First-principles data

Q: What does HSE06 give for a (110) slab of Hf4VC5 in I4/mmm (9.1 Å film)?
A: The work function Φ is 3.77 eV.

Task: estimate the r²SCAN+rVV10 result for inverse trirutile WV2O6.
Answer: density of states within about 0.4 eV of the Fermi energy 0.371 states/eV per atom, spin polarisation of the electronic states near the Fermi level 99.21 % and maximum site-projected spin moment 1.562 μB
In the lab, it shows an ordered moment of 0.9 μB (for V, neutron powder diffraction).

Task: estimate the PBEsol+D3 result for a sheet of In2AlGaS3Se (remark: doubtful).
Answer: orientationally averaged effective hole mass (harmonic average) 3.556 m0

Q: What does optPBE-vdW give for In3TiGa5Sb9 in Cc (far pair) (remark: doubtful: the moment doesn't fit the electron count, so bands are partly filled on this k-mesh)?
A: The cell spin magnetic moment is 1.75 μB and the maximum site-projected spin moment is 0.726 μB.

Task: estimate the HSE06 result for neutral antisite magnesium on the palladium sublattice (Mg_Pd) in BaMgPdZn in R3m (32-atom cell, from the pure elements) (remark: doubtful: it includes the strain energy of another functional's geometry).
Answer: E_f 2.05 eV

Task: estimate the rev-vdW-DF2 result for MgPdGa in I4mm.
Answer: computed energy gap 0.00 eV

Q: What does r²SCAN give for Ag7Al in I4/mmm?
A: The computed energy gap is 0.00 eV.

Task: estimate the HSE06 result for the (110) surface of ZrRuFeSn in F-43m (8.9 Å film).
Answer: magnetic moment 0.55 Bohr magnetons per atom

Task: estimate the rVV10 result for a neutral Ti-on-Pt antisite (site 1 of 2) in HfTiPt2Se8 in C2 (36-atom cell, from the pure elements) (remark: doubtful: it relaxed to a cell whose proportions differ from the given one's by over 8%).
Answer: E_f -2.29 eV

Q: What does AM05 give for a neutral missing cobalt atom (v_Co) in TaRuCo in P63/mmc (36-atom cell, from the pure elements) (remark: doubtful: it includes the strain energy of another functional's geometry)?
A: The E_f is 1.18 eV.

Task: estimate the LDA result for a (0001) slab of Cu2Sn3 in R-3c (5.2 Å film).
Answer: surface energy σ 0.97 J m⁻²

Task: estimate the r²SCAN result for manganese replacing iridium (Mn_Ir) (next to 6 Gd and 3 In) in GdIrIn in P31m (1 in 9).
Answer: substitutional energy 1.86 eV